Calculated properties

r²SCAN gives GaIn4PAs4 in Imm2, no. 44 (under uniaxial strain of -1.6% in the [010] direction) a strain energy E_s of 1.916 meV per atom and a tension-positive uniaxial stress of -1.446 GPa.
r²SCAN+D3(BJ)-ATM gives K2YO6Br in Fm-3m (on the lattice of K2YO6I) (remark: doubtful) a mean clamped-ion dielectric constant of 3.927 and a direction-averaged n(0) of 1.982.
GGA-PBEsol gives InCuAgY in Imm2, no. 44 an average DOS within approximately ±0.4 eV of the Fermi level of 0.366 states/eV per atom.
optB88-vdW gives PtFrH in Cmcm, no. 63 an E_form of -0.28 eV/atom.
HSE06 predicts that AlIrTiMg in F-43m, no. 216 (+0.8% equibiaxial strain in (001)) has a theoretical E_g of 1.57 eV.
r²SCAN gives AgAlTe2 in I-42d a mean atomic volume of 30.7 Å³ per atom. As measured, it has a volume of 29.31 Å³/atom (diffraction).
LDA (VWN) gives Bi2Sn2ZrTi in P4mm, no. 99 an average DOS within approximately ±0.2 eV of the Fermi level of 0.541 states/eV per atom.
PET-OMat-S (machine-learned potential) gives PdW3 in Pm-3n, no. 223 a lowest zone-center optical phonon frequency (negative if imaginary) of 69.62 1/cm.
MACE-MPA-0 (machine-learned potential) predicts that tetragonal silver gallium sulfide (under uniaxial strain of +1.2% in the [110] direction) has a lowest zone-center optical phonon frequency (negative if imaginary) of 41.80 1/cm.
EAM (force field) predicts that PdPt6Ti in P4/mmm, no. 123 (+2% equibiaxial strain in (001)) has a lowest zone-center optical phonon frequency (negative if imaginary) of 63.34 1/cm.
RPA@r²SCAN predicts that AlTa2C in R3m, no. 160 has an E_form of -0.59 eV/atom.
vdW-DF-cx predicts that RhNb in P4/mmm, no. 123 (shear strain of +2.4% between the [100] and [001] directions) (remark: without LO-TO splitting) has a maximum zone-center phonon frequency (no LO-TO splitting) of 224 1/cm.
GGA-PBEsol gives MoGeO2 in C2/m (remark: doubtful: it relaxed to a cell whose proportions differ from the given one's by over 8%) an E_form of -1.32 eV/atom.
HSE06 gives Al2GaAsP2 in I-4m2 a theoretical E_g of 2.20 eV.
PBEsol0 predicts that Na3PSe3S in R3m has a theoretical minimum direct energy gap of 3.005 eV.
r²SCAN gives Co2YBGe in I4mm, no. 107 a c-axis resistivity scaling figure of merit (ρ_0λ) of 7.297 10⁻¹⁶ Ω m².